1. trigonal ordered Sn0.25Si1.25Ge0.5C (P3m1), -0.5% [1-100] uniaxial strain: vdW-DF-cx density of states within about 0.4 eV of the Fermi level 0.163 states/eV per atom
2. orthorhombic ordered Pd2Ge0.5Si0.5 (Pmmn): revTPSS density of states within about 0.4 eV of the Fermi level 0.450 states/eV per atom
3. orthorhombic BaFe2I2P2 (Immm), AFM, alternating (001) planes: DFT-PBEsol density of states within about 0.4 eV of the Fermi level 0.557 states/eV per atom, largest spin moment on one atom 1.222 μB, energy relative to the ferromagnetic start 2.86 meV per Fe atom
4. orthorhombic Nd2NiO4 (Fmmm): DFT-PBEsol density of states within about 0.4 eV of the Fermi level 1.427 states/eV per atom, largest spin moment on one atom 2.913 μB [measured: Nd2NiO4 (P42/ncm): ordered moment 3.2 μB (for Nd, at 1.5 K, by neutron diffraction, on a polycrystal)]
5. In2GaAlO4 (P-31m): DFT-PBE (remark: doubtful) density of states within about 0.4 eV of the Fermi level 0.042 states/eV per atom
6. skutterudite-type NiSb3: DFT-PBE density of states within about 0.4 eV of the Fermi level 0.511 states/eV per atom
7. orthorhombic AuIn2Pd9 (Cmmm), under 6 GPa pressure: DFT-PBE (remark: doubtful) density of states within about 0.4 eV of the Fermi level 0.776 states/eV per atom
8. orthorhombic Cd2H4Ni (Cmmm): DFT (r2SCAN) density of states within about 0.4 eV of the Fermi level 0.098 states/eV per atom
9. HfNbTi2O8 (Cm): DFT (r2SCAN) (remark: doubtful) density of states within about 0.4 eV of the Fermi level 0.338 states/eV per atom
10. monoclinic SeTeW (Pm): PBE+D3(BJ) density of states within about 0.4 eV of the Fermi level 0.297 states/eV per atom
11. orthorhombic In4Ni (Ccce), (001) in-plane biaxial strain of +2%: DFT-PBE density of states within about 0.4 eV of the Fermi level 0.494 states/eV per atom
12. Ti2MoAlC2 (P63mc), -3% biaxial strain in the (11-20) plane: DFT (LDA) density of states within about 0.4 eV of the Fermi level 0.339 states/eV per atom